Computed values

NbMo3Se6Te2 (space group P3m1, trigonal), neutral interstitial selenium (Se_i), pure-element reservoirs, 36-atom supercell / HSE06 hybrid DFT (remark: doubtful: it includes the strain energy of another functional's geometry) / defect formation energy: 1.47 eV
CoSb2O3Br2, substitutional sulfur impurity at the oxygen site (S_O) (site 2 of 2) in a sheet, 1 out of 12 / DFT (PBEsol) (remark: not the ground state) / M_tot per cell: 12 Bohr magnetons / maximum local spin moment: 2.387 Bohr magnetons
D022 TaPd3 (space group I4/mmm), Al substituting for Ta, 1 in 9 / r2SCAN meta-GGA / ΔE_sub: -0.52 eV
Rh4Ni (space group C2/m, monoclinic) / r2SCAN meta-GGA (remark: doubtful) / polycrystalline shear modulus in the Voigt-Reuss-Hill approximation: 146.8 GPa / Young's modulus E in the Hill approximation: 371.1 GPa / Poisson's ratio (Voigt–Reuss–Hill average): 0.264 / longitudinal sound velocity vl (polycrystalline): 6.223 km/s / speed of sound (shear waves, polycrystal): 3.525 km/s / Debye characteristic temperature from elastic data: 493.5 K
SrAg9Zn3 (space group C2/m, monoclinic), neutral zinc-site vacancy (V_Zn) (10-fold site), pure-element reservoirs, 26-atom supercell / r2SCAN+D4 / defect formation energy: 1.03 eV
MgGa2SiAs4 (space group I-42m, tetragonal) / DFT (PBEsol) / V/N: 23.1 Å³ per atom
KAgSe (space group P4/nmm) / HSE06 hybrid DFT / ΔHf: -0.78 eV per atom
Sc2CuSi3 (space group Fmmm, orthorhombic), substitutional titanium impurity at the scandium site (Ti_Sc) (next to 2 Cu and 10 Si), 1 out of 12 / r2SCAN meta-GGA / ΔE_sub: 1.07 eV
ZrPd2Ag (space group P4/mmm, tetragonal), (110) facet, 9.7 Å thick / SevenNet-0 (machine-learned potential) / surface energy σ: 1.01 J/m^2
Zn2ZrF8 (space group C2/m, monoclinic) / r2SCAN meta-GGA / ΔHf: -3.19 eV per atom
Y2CoAg (space group P4/mmm, tetragonal) / HSE06 hybrid DFT / calculated Eg: 0.00 eV
YFeAl4 (space group Pmma, orthorhombic) / PBEsol+DMFT / largest screened d-shell local moment in the paramagnetic phase: 0.249 Bohr magnetons / maximum equal-time d-shell moment: 1.666 Bohr magnetons / quasiparticle mass enhancement: 1.230
TiAlNb2C4 (space group C2/m, monoclinic) / OFR2 / N(E) within ~0.2 eV of EF: 0.212 states/eV per atom
ScAlNb2O8 (space group Cm, monoclinic), neutral interstitial niobium (Nb_i), supercell of 36 atoms / TASK / M_tot per cell: 0.998 Bohr magnetons / maximum local spin moment: 0.593 Bohr magnetons
MgZn5STe2Se3 (space group Pm, monoclinic) / DFT (PBEsol) / calculated Eg: 1.02 eV
Y2ZrN3 (space group P-3m1, trigonal), (10-10) facet, 5.8 Å thick / HSE06 hybrid DFT / work function Φ: 3.30 eV
ordered CuGa0.5Al0.5Te2 (space group I-42m, tetragonal), substitutional lithium impurity at the copper site (Li_Cu), 1 out of 8 / r2SCAN+rVV10 / calculated widest DOS gap near the Fermi level EF: 0.575 eV / calculated highest occupied to lowest unoccupied eigenvalue gap: 0.575 eV [measured: CuGa0.5Al0.5Te2 (alloy, I-42d): band gap = 1.42 eV (nanostructure)]
Sr3Zn2Al7 (space group C2/m, monoclinic), neutral strontium-site vacancy (V_Sr) (16-fold site), pure-element reservoirs, 36-atom supercell / r2SCAN meta-GGA / defect formation energy: 2.07 eV
Nb3CN2 (space group R32, rhombohedral), substitutional antimony impurity at the niobium site (Sb_Nb) (site 1 of 2), 1 out of 24 / DFT (PBEsol) / N(E) within ~0.4 eV of EF: 0.364 states/eV per atom
Ir4Co (space group C2/m, monoclinic), neutral iridium-site vacancy (V_Ir), supercell of 30 atoms, under cobalt-rich conditions / r2SCAN meta-GGA / defect formation energy: 2.18 eV
MgSn4Se5 (space group C2/m), Ga substituting for Sn (site 2 of 2), 1 in 12 / r2SCAN meta-GGA / unit-cell edge length a: 7.175 Å / b: 4.143 Å / c-axis length: 17.63 Å / relative change in volume per atom: -0.467 %
LaY2In (space group I-4m2, tetragonal) / r2SCAN meta-GGA / unit-cell edge length a: 4.822 Å / c-axis length: 10.34 Å / volumetric mass density: 5.961 g/cc / mean NN distance: 3.410 Å / smallest interatomic separation: 3.410 Å
Al2AsSb (space group R-3m), (010) surface, 3.8 Å film / DFT (PBEsol) (remark: doubtful) / N(E) within ~0.2 eV of EF: 0.188 states/eV per atom
ordered W0.5Mo0.5Rh (space group Pmm2, orthorhombic), neutral rhodium antisite on the molybdenum site (Rh_Mo), pure-element reservoirs, 32-atom supercell / r2SCAN+rVV10+SOC / defect formation energy: -0.40 eV
Zn3V2O8 (zinc orthovanadate) (space group Cmce, orthorhombic), substitutional platinum impurity at the vanadium site (Pt_V), 1 out of 4 / AM05 / M_tot per cell: 1 Bohr magnetons / maximum local spin moment: 0.417 Bohr magnetons
ordered GaP0.25As0.5Sb0.25 (space group Amm2, orthorhombic), neutral arsenic antisite on the phosphorus site (As_P), supercell of 32 atoms / r2SCAN meta-GGA / average outward displacement of the defect's nearest neighbors: 0.062 Å / maximum host-atom displacement: 0.065 Å
RbHgBr3 (space group C2/m) / N12-SX / calculated direct gap Eg,dir: 3.350 eV
Nb4NiPt3Si8 (space group I-42m, tetragonal) / r2SCAN meta-GGA / V/N: 14.9 Å³ per atom
NbWS2Se2 (space group P3m1, trigonal), neutral interstitial tungsten (W_i), pure-element reservoirs, 48-atom supercell / PET-OMAD-S (machine-learned potential) (remark: doubtful: it includes the strain energy of another functional's geometry) / defect formation energy: 4.94 eV
MgYAlGe2 (space group P3m1), (11-20) surface, 4.2 Å film / r2SCAN+SOC / valence band maximum below the vacuum level: 4.25 eV
KNaS (space group P4/nmm, tetragonal), neutral potassium-site vacancy (V_K), supercell of 24 atoms / HSE06 hybrid DFT (remark: doubtful: the k-mesh, or the interpolation on it, may be too coarse) / calculated widest DOS gap near the Fermi level EF: 3.433 eV
rock-salt chromium nitride / HSE06 hybrid DFT (remark: not the ground state) / N(E) within ~0.4 eV of EF: 0.043 states/eV per atom / spin polarization ratio near the Fermi energy: 84.38 % / maximum local spin moment: 2.680 Bohr magnetons [measured: ordered moment = 2.4 μB (for Cr, in the orthorhombic phase below the Néel point, by neutron diffraction)]